Computed values

1. La1 Te6 Y1 [No. 38]: PBE+D3(BJ) volume 29.9 Å³/atom
2. Mg1 Na2 S1 Se1 [No. 24]: PBEsol+D3(BJ) volume 25.0 Å³/atom
3. Pb2SnS3 [P21/m]: DFT-PBE volume 26.5 Å³/atom
4. Ga5 In1 P6 [No. 8]: MACE-MPA-0 (machine-learned potential) volume 21.8 Å³/atom
5. WMoN2 [Imm2]: DFT-PBEsol volume 10.0 Å³/atom
6. Au2 Cu2 In1 Sn1 [No. 107]: PET-MAD-S 1.6 (machine-learned potential) volume 17.9 Å³/atom
7. Br1 H2 Li1 O1 [No. 63]: DFT-PBEsol volume 12.2 Å³/atom; vs experimental value: volume = 12.80 Å³/atom (diffraction)
8. In2Bi [P63/mmc]: PET-OMAD-S (machine-learned potential) volume 27.9 Å³/atom